Crystal & Space group & Case & observed & Theory & Remark & Result \\
\hline
W6PtAl & Pm-3, cubic & - & - & LAK & - & density of states within about 0.2 eV of the Fermi energy 0.321 states/eV per atom \\
ZrCr4N5 & I4/mmm, tetragonal & - & - & DFT-PBE & - & total magnetic moment per atom 1.05 μB/atom \\
calcium titanate & Pm-3m, cubic & using the SrTiO3 cell parameters & unstrained CaTiO3 (perovskite, Pnma): band gap = 3.5 eV (approximate) & PBE0 & - & theoretical band gap Eg 4.04 eV \\
Ti3NbSi2Ge2 & Pmmm, orthorhombic & P = 16 GPa & - & DFT-r2SCAN & - & d_max from Ti to its first coordination shell 2.867 Å; volumetric change -9.711 % \\
NbMoS3Se & P3m1, trigonal & - & - & PBE+D3(BJ) & - & mean atomic volume 18.6 Å³ per atom \\
BaFeO3 & Pm-3m, cubic & - & saturation moment per atom = 0.7 μB (cubic perovskite, powder, in a saturating field, magnetisation) & DFT (LDA) & - & total magnetic moment per atom 0.69 μB/atom \\
ZrSnSi2O8 & Immm, orthorhombic & - & - & rigid-ion Morse (force field) & - & mean atomic volume 10.3 Å³ per atom \\
Al2AsSb & R3m & - & - & HSE06+D3(BJ) & - & theoretical min. direct gap 1.059 eV \\
VSSe & - & two-dimensional structure, in-plane εxx = εyy = -1% & - & PBE+U & doubtful: the gap is so narrow that the bands may be crossed or inverted & theoretical band gap Eg 0.07 eV \\
GaB3N2As2 & Pmm2 & at 8 GPa & - & DFT (LDA) & - & mean atomic volume 11.7 Å³ per atom \\
isoferroplatinum (Pt3Fe) & - & - & volume = 14.42 Å³/atom (diffraction) & DFT-PBE & not the ground state & mean atomic volume 14.9 Å³ per atom \\
KLiBi2O6 & R32, rhombohedral & -2% strain applied along the [1-100] axis & - & HSE06@PBE & - & theoretical min. direct gap 0.879 eV \\
Pd4GeSn & P-6m2, hexagonal & - & - & DFT-PBEsol & - & density of states within about 0.2 eV of the Fermi energy 0.467 states/eV per atom \\
Hf4AgCu & C2/m, monoclinic & - & - & MACE-MPA-0 (machine-learned potential) & without LO-TO splitting & highest optical phonon frequency at Γ 154 1/cm \\
tetragonal barium titanate & P4mm, tetragonal & - & smallest direct gap = 3.13 eV (tetragonal, single crystal, 298 K, from k^2 extrapolation, optical absorption edge) & DFT (LDA) & - & theoretical min. direct gap 2.046 eV \\
Cu2SSe & R-3m, rhombohedral & - & - & PET-OMat-S (machine-learned potential) & - & Hill shear modulus 36.63 GPa; VRH Young's modulus 97.48 GPa; maximum zone-centre phonon frequency ω_max of the modelled cell 263.5 1/cm; VRH Poisson's ratio 0.331; longitudinal sound speed in the polycrystalline material 4.780 km s⁻¹; transverse elastic wave velocity in the polycrystal 2.404 km s⁻¹ \\
iron oxychloride & - & two-dimensional structure & - & DFT-PBEsol & not the ground state; doubtful & density of states within about 0.2 eV of the Fermi energy 1.004 states/eV per atom; max. atomic spin moment ms 3.350 Bohr magnetons \\
Sn2Cu5Te7 & C2, monoclinic & -2% strain applied along the [001] axis & - & PET-OMat-S (machine-learned potential) & - & mean atomic volume 28.6 Å³ per atom \\
CdZn5STe5 & P3m1, trigonal & - & - & PET-MAD-S 1.6 (machine-learned potential) & without LO-TO splitting & highest optical phonon frequency at Γ 303 1/cm \\
Hg2TeS & R-3m, rhombohedral & using the Pb2TeS cell parameters & - & DFT-PBEsol & doubtful & mean magnitude of the group velocity on the Fermi surface 5.369 10⁵ m/s \\
Hg4S3Se & P3m1 & - & - & DFT-PBEsol & - & elastic stiffness constant C44 12.70 GPa; VRH Poisson's ratio 0.379; longitudinal sound speed in the polycrystalline material 3.161 km s⁻¹; transverse elastic wave velocity in the polycrystal 1.396 km s⁻¹; Debye temperature (elastic) 157.9 K \\
Mn2PtPd5 & P4/mmm, tetragonal & using the Mn2PtNi5 cell parameters & - & AM05 & - & theoretical band gap Eg 0.00 eV \\
YSc3InN5 & Imm2, orthorhombic & - & - & WC & doubtful: it includes the strain energy of another functional's geometry & E_form -1.53 eV per atom \\
MgVPCl & P4/mmm, tetragonal & - & - & DFT-PBEsol & doubtful & density of states within about 0.4 eV of the Fermi energy 0.709 states/eV per atom \\